DFT results

- RuB2 [Pmmn]: r2SCAN lattice constant a 2.870 Å, lattice constant b 4.645 Å, lattice constant c 4.040 Å [measured: a = 2.865, b = 4.645, c = 4.045 Å (diffraction, on the paper's own axes)]
- Zn3S2Se [Imm2], Cd substituting for Zn (next to 2 S and 2 Se), 1 in 15: PBEsol lattice constant a 3.872 Å, lattice constant b 11.64 Å, lattice constant c 5.476 Å, mean distance from the doped site to its 4 nearest neighbours 2.538 Å, change in volume per atom 1.623 %